DFT results

Compound	Symmetry	Case	Functional	Result	measured
rammelsbergite (NiAs2)	Pnnm	-	LDA	unit-cell edge length a 4.662 angstrom; lattice constant b 5.701 angstrom; c lattice constant 3.518 angstrom	a = 4.79 Å (oP6, on the paper's own axes)
Si$_2$GeSn	P3m1	Bi on the Sn site (BiSn), with 11.1% bismuth	PBEsol	unit-cell edge length a 4.070 angstrom; c lattice constant 6.745 angstrom; average distance from the dopant site to its 4 nearest neighbors 2.679 angstrom; volume change per atom 0.801 %	-
NbZrO$_4$	P$\bar{4}$m2	-	r²SCAN	unit-cell edge length a 3.575 angstrom; c lattice constant 5.129 angstrom	-
Ga2AlN2P	Cm	-	PBE	unit-cell edge length a 17.80 angstrom; lattice constant b 3.421 angstrom; c lattice constant 5.982 angstrom	-
ReTaSi$_4$	C2/m	-	PBE	unit-cell edge length a 8.560 angstrom; lattice constant b 3.228 angstrom; c lattice constant 6.518 angstrom; ρ 9.558 g/cm^3; mean nearest-neighbour (NN) spacing 2.635 angstrom; lattice parameter β (conventional cell) 112.3 deg	-
WNbS$_3$Te	P3m1	Sb on the Te site (SbTe), (0001) biaxial strain ε$_∥$ = +0.8% (ordered-cell indexing), 1 of 4 sublattice sites	rev-vdW-DF2	unit-cell edge length a 3.338 angstrom; c lattice constant 12.52 angstrom; average distance from the dopant site to its 3 nearest neighbors 2.826 angstrom; volume change per atom -0.071 %	-
Zr$_3$CN	R3c	P on the N site (PN), 1/6 substitution	r²SCAN	unit-cell edge length a 5.761 angstrom; c lattice constant 16.12 angstrom; average distance from the dopant site to its 6 nearest neighbors 2.497 angstrom; volume change per atom 3.124 %	-
RhPtNiAl3	C2	-	PBEsol	unit-cell edge length a 4.225 angstrom; lattice constant b 12.66 angstrom; c lattice constant 2.944 angstrom	-
NbTa$_2$K$_3$O$_9$	P4/mmm	-	PBEsol	unit-cell edge length a 3.979 angstrom; c lattice constant 11.94 angstrom	-
ZnMgI$_4$	P2/m	-	r2SCAN+D3(BJ)	unit-cell edge length a 6.848 angstrom; lattice constant b 4.086 angstrom; c lattice constant 7.105 angstrom; ρ 4.989 g/cm^3; mean nearest-neighbour (NN) spacing 2.865 angstrom; lattice parameter β (conventional cell) 90.08 deg	-
tetragonal PdO	-	-	PBE	unit-cell edge length a 3.088 angstrom; c lattice constant 5.407 angstrom	a = 3.047, c = 5.343 Å (tetragonal, 293 K)
Pb$_3$SeTe$_2$	P$\bar{3}$m1	-	PBE	unit-cell edge length a 4.551 angstrom; c lattice constant 11.16 angstrom	-
KBr	R-3m	Ba substituting for K, under -2.4% of biaxial strain in the (111) plane, 6.25% Ba	PBE	unit-cell edge length a 4.611 angstrom; c lattice constant 12.13 angstrom; average distance from the dopant site to its 6 nearest neighbors 3.290 angstrom; volume change per atom 2.180 %	-
TaHfN$_2$	P$\bar{6}$m2	-	r²SCAN	unit-cell edge length a 3.027 angstrom; c lattice constant 5.557 angstrom; ρ 14.59 g/cm^3; mean nearest-neighbour (NN) spacing 2.220 angstrom; shortest nearest-neighbor distance 2.206 angstrom	-
Ti$_2$CN	Pmmn	-	PBEsol	unit-cell edge length a 3.007 angstrom; lattice constant b 4.249 angstrom; c lattice constant 6.028 angstrom; ρ 5.250 g/cm^3; mean nearest-neighbour (NN) spacing 2.115 angstrom; shortest nearest-neighbor distance 2.106 angstrom	-
CoCr$_3$S$_4$Br$_4$	Amm2	-	rev-vdW-DF2	unit-cell edge length a 4.641 angstrom; lattice constant b 6.958 angstrom; c lattice constant 15.88 angstrom; ρ 4.291 g/cm^3; mean nearest-neighbour (NN) spacing 2.368 angstrom; mean interlayer d-spacing 7.941 angstrom	-
VCu$_2$KSe$_4$	Ama2	Co on the Cu site ($\mathrm{Co_{Cu}}$) (site 2 of 2), with 25% cobalt	PBE	unit-cell edge length a 7.762 angstrom; lattice constant b 18.85 angstrom; c lattice constant 5.588 angstrom; average distance from the dopant site to its 4 nearest neighbors 2.354 angstrom; volume change per atom -0.677 %	-
BiTlCl$_4$	Cmmm	-	PBEsol	unit-cell edge length a 9.807 angstrom; lattice constant b 10.07 angstrom; c lattice constant 4.148 angstrom; ρ 4.500 g/cm^3; mean nearest-neighbour (NN) spacing 2.758 angstrom; mean nearest-neighbour (NN) distance of bismuth for a coordination number of 6 2.727 angstrom	-
GeBiSbTe₄	R3m	-	r2SCAN+rVV10	unit-cell edge length a 4.296 angstrom; c lattice constant 41.89 angstrom; ρ 6.798 g/cm^3; mean nearest-neighbour (NN) spacing 3.006 angstrom; mean interlayer d-spacing 13.96 angstrom	-
Ni3Zn3Ge2	Pmm2	-	r²SCAN	unit-cell edge length a 4.267 angstrom; lattice constant b 5.329 angstrom; c lattice constant 4.465 angstrom	-
Al$_2$GaInN$_4$	P$\bar{4}$2m	Si on the Al site (SiAl), 1/8 substitution	r²SCAN	unit-cell edge length a 4.554 angstrom; c lattice constant 4.575 angstrom; average distance from the dopant site to its 4 nearest neighbors 1.788 angstrom; volume change per atom 0.197 %	-
Ge$_5$SiN$_8$	R$\bar{3}$m	B on the Ge site (BGe) (4-fold site), 1/10 substitution	r²SCAN	unit-cell edge length a 5.692 angstrom; c lattice constant 13.96 angstrom; average distance from the dopant site to its 4 nearest neighbors 1.733 angstrom; volume change per atom -3.286 %	-
AlGa$_3$N$_4$	Pmc2$_1$	Sn on the Al site (SnAl), 1/4 substitution	PBE	unit-cell edge length a 3.232 angstrom; lattice constant b 11.20 angstrom; c lattice constant 5.267 angstrom; average distance from the dopant site to its 4 nearest neighbors 2.108 angstrom; volume change per atom 3.784 %	-
ZnHgCdS$_3$	Cm	-	r²SCAN	unit-cell edge length a 13.37 angstrom; lattice constant b 4.022 angstrom; c lattice constant 11.57 angstrom	-
TiWTe$_4$	P$\bar{6}$m2	As on the Te site (AsTe) (next to 3 W), 1/16 substitution	rev-vdW-DF2	unit-cell edge length a 3.616 angstrom; c lattice constant 13.68 angstrom; average distance from the dopant site to its 3 nearest neighbors 2.558 angstrom; volume change per atom -1.344 %	-
AlGaNP	Pm	O on the N site (ON) (next to 3 Al and 1 Ga), 1/8 substitution	PBEsol	unit-cell edge length a 5.736 angstrom; lattice constant b 3.489 angstrom; c lattice constant 6.276 angstrom; average distance from the dopant site to its 4 nearest neighbors 2.193 angstrom; volume change per atom 3.031 %	-
Al$_2$Ru	-	thin (10$\bar{1}$0)-oriented layer, thickness ≈ 15 Å, indexed as {211} in the underlying cubic cell	PBEsol	unit-cell edge length a 2.862 angstrom; lattice constant b 6.232 angstrom; mean nearest-neighbour (NN) spacing 2.509 angstrom; vertical distance between the top and bottom atoms 13.76 angstrom	-
TaMoSTe3	P3m1	Bi substituting for Te (site 3 of 3), 16.7% Bi	rev-vdW-DF2	unit-cell edge length a 3.483 angstrom; c lattice constant 13.79 angstrom; average distance from the dopant site to its 3 nearest neighbors 2.963 angstrom; volume change per atom -0.352 %	-
1T-PtTe$_2$	-	-	PBEsol	unit-cell edge length a 4.045 angstrom; c lattice constant 5.122 angstrom	a = 4.01, c = 5.201 Å (CdI2 type)
Pb$_6$S$_5$Se	P$\bar{3}$m1	-	PBE	unit-cell edge length a 4.269 angstrom; c lattice constant 20.92 angstrom; ρ 7.453 g/cm^3; mean nearest-neighbour (NN) spacing 3.012 angstrom; shortest nearest-neighbor distance 3.004 angstrom	-
GaBN$_2$	P3m1	Sn on the Ga site (SnGa) (site 1 of 3), 1/12 substitution	r²SCAN	unit-cell edge length a 2.894 angstrom; c lattice constant 14.56 angstrom; average distance from the dopant site to its 4 nearest neighbors 2.064 angstrom; volume change per atom 1.918 %	-
BiSeI	Pnma	-	r2SCAN+D3(BJ)	unit-cell edge length a 8.811 angstrom; lattice constant b 4.231 angstrom; c lattice constant 10.69 angstrom	a = 8.707, b = 4.22, c = 10.584 Å (on the paper's own axes)